{"compound": "Ta4SiTe4", "space_group": "Pbam", "method": "r²SCAN", "shear modulus [GPa]": 13, "Young's modulus [GPa]": 33}
{"compound": "tetragonal PdCu2Zn5", "space_group": "I4/mmm, No. 139", "method": "r²SCAN", "shear modulus [GPa]": 35, "Young's modulus [GPa]": 96}
{"compound": "orthorhombic LiCu24Al7", "space_group": "Imm2, No. 44", "method": "r²SCAN", "shear modulus [GPa]": 52, "Young's modulus [GPa]": 140}
{"compound": "monoclinic TlYP2Se6", "space_group": "P21, No. 4", "method": "r²SCAN", "shear modulus [GPa]": 13, "Young's modulus [GPa]": 33}
{"compound": "ScNbNi2Sn2", "space_group": "I-42d", "method": "r²SCAN", "shear modulus [GPa]": 78, "Young's modulus [GPa]": 196}
{"compound": "orthorhombic Gd2WO6", "space_group": "P212121, No. 19", "method": "r2SCAN+rVV10", "shear modulus [GPa]": 62, "Young's modulus [GPa]": 163}
{"compound": "NaCuHfSe3", "space_group": "Pnma", "method": "r²SCAN", "shear modulus [GPa]": 19, "Young's modulus [GPa]": 48}
{"compound": "L12 ScAl3", "method": "DFT-LDA", "shear modulus [GPa]": 80, "Young's modulus [GPa]": 188, "lab value": "shear modulus 68 GPa (L1_2, 298 K), Young's modulus 164.2 GPa (polycrystal, ultrasonic pulse echo)"}